Simulation summary

DFT (LDA) predicts that cubic Cr₂ZnSe₄ in Fd3̄m has a net magnetization of 0.84 μB/atom. In the lab, Cr2ZnSe4 (Fd-3m) shows a saturation moment per atom of 0.82 μB (spinel, in a saturating field, 5 K, magnetometry).

sX-LDA gives a neutral S monovacancy (VS) (site 4 of 6) in monoclinic Cd₃MgS₃Te in Cm (32-atom host supercell) a calculated width of the largest electronic gap close to E_F of 1.274 eV and a calculated gap between the highest occupied and lowest unoccupied levels of 1.274 eV.

DFT-PBEsol gives a neutral Ru-on-Sn antisite (RuSn) in tetragonal SnRu₂Zr in P4/mmm (pure-element reservoirs, 32-atom supercell) an E_form of 2.27 eV.

DFT-r2SCAN predicts that a neutral Se monovacancy (VSe) in trigonal Sn₃As₂Se₆ in P3̄ (pure-element reservoirs, 33-atom supercell) has an E_form of 0.73 eV.

DFT-HSE06 predicts that trigonal AlSrSiH in P3m1 has a calculated band gap E_g of 1.13 eV. Measurements on it find an optical gap of 0.63 eV (at an unstated temperature, by optical absorption).

DFT-HSE06 predicts that a Ni substitutional on Cu (NiCu) in orthorhombic Cu₂SiS₃ in Cmc2₁ (sublattice concentration 1/12) has a unit cell dimension a of 6.429 Å, a lattice constant b of 10.98 Å, a cell parameter along the c axis of 6.064 Å, an average bond length at the dopant site (4 nearest neighbors) of 2.312 Å and a relative change in volume per atom of -0.161 %.

SevenNet-l3i5 (machine-learned potential) gives a Ti substitutional on Zr (TiZr) in tetragonal Cu₂ZrCa in P4/mmm (sublattice concentration 1/8) a substitution energy E_sub of 0.16 eV.

rVV10 predicts that a sheet of PdNb2Te6 in C2/m (1 layer) has a DOS near E_F (about ±0.2 eV) of 0.302 states/eV per atom.

PET-OMAD-S (machine-learned potential) gives a neutral Tl-on-K antisite in KTl2TaSe4 in I-42m (32-atom cell, from the pure elements) an E_form of 1.56 eV.

DFT-HSE06 predicts that a Zr substitutional on Nb (ZrNb) in tetragonal NbSc₂Si₂ in P4/mbm (sublattice concentration 1/6) (remark: doubtful: it includes the strain energy of another functional's geometry) has a substitution energy E_sub of -0.11 eV.

BEEF-vdW gives a neutral Ge monovacancy (VGe) (site 6 of 6) in triclinic Ge₆SiC in P1 (pure-element reservoirs, 32-atom supercell) (remark: doubtful: it includes the strain energy of another functional's geometry) an E_form of 0.32 eV.

DFT-PBEsol gives the (010) face of orthorhombic VLiRb₂S₄ in Fddd (thickness t = 16.3 Å) a conduction band minimum below the vacuum level of 4.11 eV.

vdW-DF3-opt2 gives the (010) face of monoclinic Al₂Ga₃N₂Sb₃ in Cm (thickness t = 3.8 Å) (remark: doubtful: it includes the strain energy of another functional's geometry) a surface formation energy of 0.23 J/m2.

DFT-r2SCAN gives Zn substituting for Li in LiFeCl4 in I-4 (1 in 5) a unit cell dimension a of 5.492 Å, a cell parameter along the c axis of 10.43 Å, an average bond length at the dopant site (4 nearest neighbors) of 2.281 Å and a relative change in volume per atom of -0.649 %.

DFT (LDA) gives an As substitutional on O (AsO) (site 1 of 2) in tetragonal Pb₃O₄ in P4₂/mbc (sublattice concentration 1/16) a total magnetic moment per cell of 0.961 μ_B and a maximum local spin moment of 0.456 μ_B.

DFT-r2SCAN gives the (100) face of orthorhombic Ni₂La₂Ca in Cmmm (thickness t = 4.1 Å) an avg. NN distance r_NN of 2.644 Å, a film thickness (nucleus to nucleus) of 3.310 Å and a smallest interatomic separation of 2.411 Å.

HISS predicts that the (110) face of tetragonal Au₃Hf₂ in I4/mmm (thickness t = 4.9 Å) has a calculated band gap E_g of 0.00 eV.

DFT-PBEsol gives Se substituting for Sb in MgCuSb in Cmc21 (1 in 8) a DOS near E_F (about ±0.4 eV) of 0.209 states/eV per atom.

DFT-PBEsol predicts that a Co substitutional on Fe (CoFe) (site 2 of 2) in tetragonal Ni₇Pt₃Fe₄ in P4/mmm (12.5% Co-doped) has a unit cell dimension a of 2.590 Å, a cell parameter along the c axis of 24.57 Å, an average bond length at the dopant site (12 nearest neighbors) of 2.508 Å and a relative change in volume per atom of -0.142 %.

DFT (LDA) gives monoclinic Ga₄Zn₅Ca₂Sr in C2 a formation enthalpy of -0.37 eV/atom.

DFT-HSE06 predicts that a neutral Sb-on-P antisite (SbP) (site 2 of 3) in orthorhombic In₇P₃As₃Sb in Imm2 (28-atom host supercell) has a calculated width of the largest electronic gap close to E_F of 0.537 eV and a calculated gap between the highest occupied and lowest unoccupied levels of 0.537 eV.

DFT-HSE06 gives a nanosheet of monoclinic CoFeTe₄ in P2/m (1 ML) a DOS near E_F (about ±0.2 eV) of 0.213 states/eV per atom and a maximum local spin moment of 2.746 μ_B.

DFT (LDA) gives the (101) face of tetragonal Ti₅Sb₃ in I4/mcm (thickness t = 7.2 Å) an E_vac − E_F of 3.87 eV.

r2SCAN+SOC predicts that B2 PdCu in Pm-3m has a DOS near E_F (about ±0.4 eV) of 0.963 states/eV per atom.

DFT-r2SCAN gives tetragonal YCaCuNa₂S₄ in P4̄2m a calculated density of 2.682 g/cm^3, an avg. NN distance r_NN of 2.558 Å, a unit cell dimension a of 6.209 Å, a cell parameter along the c axis of 5.891 Å, an average bond length from Na to its 4 closest atoms of 2.756 Å and an average bond length from Cu to its 4 closest atoms of 2.440 Å.

DFT-PBEsol predicts that WIr2Co in Amm2 has a unit cell dimension a of 4.265 Å, a lattice constant b of 5.417 Å and a cell parameter along the c axis of 9.294 Å.

DFT (LDA) gives SrSnGeO5 in C2/c a calculated width of the largest electronic gap close to E_F of 2.556 eV and a calculated gap between the highest occupied and lowest unoccupied levels of 2.556 eV.

optPBE-vdW gives the (101) face of tetragonal In₂Ba₃O₄S₂ in I4/mmm (thickness t = 12.7 Å) an ionisation energy of 4.83 eV.

r2SCAN+D3(BJ) predicts that a sheet of YFBr2 in Immm (2 layers) has a conduction band minimum below the vacuum level of 3.63 eV.

BEEF-vdW gives a neutral Zr monovacancy (VZr) (10-fold site) in monoclinic CoZr₃Si₃ in C2/m (pure-element reservoirs, 42-atom supercell) (remark: doubtful: it includes the strain energy of another functional's geometry) an E_form of 3.76 eV.

DFT-HSE06 gives orthorhombic In₅Sb₃S₃ in Pmm2 an average volume per atom of 33.3 Å³/atom.

DFT-r2SCAN predicts that tetragonal ZrTiHf₂O₈ in I4̄ has a calculated density of 7.884 g/cm^3, an avg. NN distance r_NN of 1.974 Å, a unit cell dimension a of 5.023 Å, a cell parameter along the c axis of 10.42 Å, an average bond length from Hf to its 4 closest atoms of 2.111 Å and an average bond length from Ti to its 4 closest atoms of 1.851 Å.